[r²SCAN] C2 N2 Ti3 V1 (space group P4/mmm): ρ = 5.390 g/cm^3, nearest-neighbor distance averaged over all atoms = 2.111 angstrom, lattice parameter a = 4.221 angstrom, unit-cell edge length c = 4.262 angstrom, average V-site bond length (6 nearest neighbors) = 2.118 angstrom
[r²SCAN] Al5 P1 Sb4 (space group I4̄): ρ = 3.958 g/cm^3, nearest-neighbor distance averaged over all atoms = 2.532 angstrom, lattice parameter a = 9.530 angstrom, unit-cell edge length c = 6.032 angstrom, average Al-site bond length (4 nearest neighbors) = 2.615 angstrom
[GGA-PBEsol] O9 W2 Y2 (space group P1̄): ρ = 7.257 g/cm^3, nearest-neighbor distance averaged over all atoms = 1.915 angstrom, lattice parameter a = 6.624 angstrom, lattice constant b = 6.969 angstrom, unit-cell edge length c = 7.293 angstrom, average Y-site bond length (9 nearest neighbors) = 2.418 angstrom
[r²SCAN] Cl6 Cs1 Ga1 Sn1 (space group P312): ρ = 2.826 g/cm^3, nearest-neighbor distance averaged over all atoms = 2.560 angstrom, lattice parameter a = 6.938 angstrom, unit-cell edge length c = 7.527 angstrom, average Sn-site bond length (6 nearest neighbors) = 2.846 angstrom
[r²SCAN] La1 Mg1 (space group Cmcm): ρ = 4.240 g/cm^3, nearest-neighbor distance averaged over all atoms = 3.171 angstrom, lattice parameter a = 5.887 angstrom, lattice constant b = 12.22 angstrom, unit-cell edge length c = 3.555 angstrom, average Mg-site bond length (2 nearest neighbors) = 2.943 angstrom
[r²SCAN+D3(BJ)] SnS₂ (tin(IV) sulfide) (space group P4₂/nmc): ρ = 3.922 g/cm^3, nearest-neighbor distance averaged over all atoms = 2.413 angstrom, lattice parameter a = 3.757 angstrom, unit-cell edge length c = 10.97 angstrom, average Sn-site bond length (4 nearest neighbors) = 2.413 angstrom [experiment: SnS2 (P-3m1): density 4.5 g/cm³ (288 to 298 K)]
[GGA-PBEsol] Cd₂SiO₄ (cadmium orthosilicate) (space group I4̄2d): ρ = 5.516 g/cm^3, nearest-neighbor distance averaged over all atoms = 1.804 angstrom, lattice parameter a = 7.529 angstrom, unit-cell edge length c = 6.733 angstrom, average Cd-site bond length (4 nearest neighbors) = 2.194 angstrom
[GGA-PBEsol] Bi3 Sb1 Si2 Zn2 (space group C2): ρ = 6.622 g/cm^3, nearest-neighbor distance averaged over all atoms = 2.636 angstrom, lattice parameter a = 13.66 angstrom, lattice constant b = 6.219 angstrom, unit-cell edge length c = 6.174 angstrom, β (conventional cell) = 116.5 deg
[r²SCAN] In1 K1 Te2 (space group I4̄m2): ρ = 4.609 g/cm^3, nearest-neighbor distance averaged over all atoms = 3.044 angstrom, lattice parameter a = 4.390 angstrom, unit-cell edge length c = 15.30 angstrom, average K-site bond length (8 nearest neighbors) = 3.724 angstrom
[r²SCAN] BAl4As4Sb (space group Imm2): ρ = 4.043 g/cm^3, nearest-neighbor distance averaged over all atoms = 2.405 angstrom, lattice parameter a = 3.941 angstrom, lattice constant b = 3.946 angstrom, unit-cell edge length c = 28.54 angstrom, average B-site bond length (4 nearest neighbors) = 2.267 angstrom
[r²SCAN] MgCu2Ga (space group P4/mmm): ρ = 6.599 g/cm^3, nearest-neighbor distance averaged over all atoms = 2.631 angstrom, lattice parameter a = 4.136 angstrom, unit-cell edge length c = 3.253 angstrom, average Cu-site bond length (12 nearest neighbors) = 2.729 angstrom
[r²SCAN] Si1 Ti1 Y1 (space group P4/nmm): ρ = 4.430 g/cm^3, nearest-neighbor distance averaged over all atoms = 2.789 angstrom, lattice parameter a = 4.043 angstrom, unit-cell edge length c = 7.560 angstrom, average Ti-site bond length (4 nearest neighbors) = 2.697 angstrom [experiment: a = 4.029 Å (powder X-ray diffraction)]